Computed values

| Crystal | Space group | Case | Functional | Remark | Calculated largest energy gap near the Fermi level [eV] | Calculated gap between the highest occupied and lowest unoccupied levels [eV] | lab value |
|---|---|---|---|---|---|---|---|
| ZnMgTe₂ | R3m | gallium incorporated on the zinc sublattice (site 1 of 2), site fraction 1/8 | r²SCAN | doubtful: the moment doesn't fit the electron count, so bands are partly filled on this k-mesh | 0.991 | 0.000 | - |
| Hf₂YLaO₇ | Imma | - | PBE0@PBE | - | 6.180 | 6.180 | - |
| Si | - | - | GGA-PBE | - | 0.587 | 0.587 | band gap 1.1 eV (bulk) |
| WMoS4 | R3m | - | GFN1-xTB (tight binding) | doubtful: it relaxed to a cell whose proportions differ from the given one's by over 8% | 0.946 | 0.946 | Mo0.5W0.5S2 (R3m): optical gap 1.87 eV (nanostructure, 1 layer, 295 K, reflectance contrast) |
| Al₂GaScN₄ | P3m1 | - | LAK | - | 3.578 | 3.578 | - |
| Ga₂S₂Se | Cc | - | GGA-PBE | - | 1.153 | 1.153 | - |
| SiC₂N₄ | Pn-3m | aluminum incorporated on the carbon sublattice, site fraction 1/8 | r2SCAN+D4 | - | 3.405 | 0.000 | - |
| Ge₂Si₅ | P1 | - | HSE06 | - | 1.127 | 1.127 | - |
| MoWS₃Te | P3m1 | - | r2SCAN+rVV10 | - | 0.599 | 0.599 | - |
| Ga₂TeSe | - | cadmium incorporated on the gallium sublattice (next to 1 Ga and 3 Te) in a sheet, 5.56% Cd-doped | r²SCAN | - | 1.502 | 0.000 | - |
| matlockite-type BaFCl | P4/nmm | I substituting for Cl, 1 in 8 | r²SCAN | - | 5.425 | 5.425 | - |
| Al₂PAs | Pmn2₁ | neutral interstitial hydrogen, 32 atoms per supercell | HSE03 | - | 1.292 | 0.000 | - |